Calculated properties

| compound | space group | system | expt. | method | remark | result |
|---|---|---|---|---|---|---|
| face-centered cubic silver | - | - | volume 17.06 Å³/atom (diffraction) | CHGNet 0.3.0 (machine-learned potential) | - | volume 18.0 Å³ per atom |
| B4 N3 Sb1 | P$\bar{4}$3m, #215 | - | - | DFT-PBE | - | volume 8.9 Å³ per atom |
| Al1 Co1 Ni1 Ti1 | Pmmm, #47 | - | - | PET-OMat-S (machine-learned potential) | - | shear modulus (Hill average) 58.44 GPa; Young's modulus (Hill average) 155.7 GPa; Poisson's ratio (Hill average) 0.332; longitudinal speed of sound in a polycrystal 6.065 km/s; transverse speed of sound in a polycrystal 3.040 km/s; elastic Debye temperature 435.9 K |
| Al2 As2 In1 Sb1 | Imm2, #44 | - | - | DFT-PBEsol | doubtful | hole mass (harmonic mean over directions) 0.406 m_e |
| Nb1 Se5 Ta1 | I4mm, #107 | - | - | DFT (r2SCAN) | doubtful: it includes the strain energy of another functional's geometry | formation energy -0.35 eV per atom |
| Ge1 Hf1 N2 | C2/m, #12 | - | - | DFT (r2SCAN) | - | volume 13.3 Å³ per atom |
| lead scandium niobate (Pb$_2$ScNbO$_6$) | Pmm2, #25 | in the Ca$_2$ScNbO$_6$ lattice | unstrained Pb2ScNbO6 (alloy, Pm-3m): band gap 3.2 eV (optical absorption edge) | DFT-PBEsol | - | computed smallest direct gap 2.309 eV |
| Co1 Ni1 O6 Ti2 | R3, #146 | - | - | DFT (r2SCAN) | not the ground state | lattice constant a 5.041 Å; lattice constant c 13.78 Å; density 5.083 g/cm³; mean distance to the nearest neighbour 1.903 Å; shortest distance from O to its first shell of neighbours 1.868 Å; longest distance from O to its first shell of neighbours 2.165 Å |
| C2 Ge1 Sn1 Ta2 | P3m1, #156 | under biaxial strain of +0.5% in the (0001) plane | - | DFT-PBE | - | density of states within about 0.2 eV of the Fermi level 0.539 states/eV per atom; energy relative to the unstrained cell 0.672 meV/atom; mean in-plane stress, positive in tension 1.066 GPa |
| D019 trititanium aluminide | - | +0.5% [0001] uniaxial strain | unstrained Ti3Al (P63/mmc): volume 16.72 Å³/atom (300 K, diffraction) | DFT (r2SCAN) | - | volume 16.6 Å³ per atom |
| H1 Na1 O4 Te1 | P2$_1$/c, #14 | - | - | MACE-MPA-0+D3(BJ) (machine-learned potential) | - | shear modulus (Hill average) 11.44 GPa; Young's modulus (Hill average) 27.71 GPa; Poisson's ratio (Hill average) 0.212; longitudinal speed of sound in a polycrystal 2.903 km/s; transverse speed of sound in a polycrystal 1.756 km/s; elastic Debye temperature 241.0 K |
| w-boron nitride | - | +1.5% [0001] uniaxial strain | - | non-SCC DFTB (tight binding) | - | mean electron effective mass 0.57 electron masses |
| wurtzite boron phosphide | P6$_3$mc, #186 | - | BP (adamantine, F-43m): Debye temperature 975 K (single crystal) | DFT (LDA) | - | longitudinal speed of sound in a polycrystal 11.47 km/s; transverse speed of sound in a polycrystal 7.435 km/s; elastic Debye temperature 1081 K |
| L12 Fe$_3$Ga | - | -2.4% [001] uniaxial strain | - | WC | - | lowest optical phonon at the zone centre (negative if imaginary) 189.8 cm⁻¹ |
| Mo1 Se8 Ta2 W1 | P3m1, #156 | - | - | DFT-PBE | doubtful: it includes the strain energy of another functional's geometry | formation energy -0.68 eV per atom |
| Hf3 O8 Zr1 | P$\bar{4}$m2, #115 | under biaxial strain of +2% in the (110) plane | - | DFT-PBE | - | volume 11.7 Å³ per atom |
| fluorite-type mercuric fluoride | - | - | - | GW (G0W0 from PBE) | - | computed band gap 2.51 eV |
| Co1 Mn2 Pd1 | Pmmm, #47 | - | - | DFT (LDA) | not the ground state | formation energy 0.33 eV per atom |
| Al9 Gd2 Ir3 | Cmcm, #63 | - | - | PBE+U | - | largest spin moment on one atom 6.930 μB |
| Ag2 Bi1 Co1 | Fm$\bar{3}$m, #225 | - | - | DFT-PBE | - | computed band gap 0.00 eV |
| O6 Sr4 Zr1 | R$\bar{3}$c, #167 | - | - | rigid-ion Morse (force field) | - | volume 16.3 Å³ per atom |
| In1 K1 Se2 | P$\bar{4}$m2, #115 | - | In1 K1 Se2 (C2/c): volume 31.17 Å³/atom (diffraction) | DFT (r2SCAN) | - | volume 34.8 Å³ per atom |
| 4H-SiC | P63mc | -2.4% uniaxial strain along [0001] | unstrained SiC (4H polytype, P63mc): band gap 3.26 eV | GW (G0W0 from PBEsol) | - | computed band gap 2.94 eV |
| Ge1 Pb1 Sn2 | Pmm2, #25 | - | - | DFT-PBEsol | - | density of states within about 0.2 eV of the Fermi level 0.172 states/eV per atom; mean Fermi velocity 6.172 10⁵ m/s |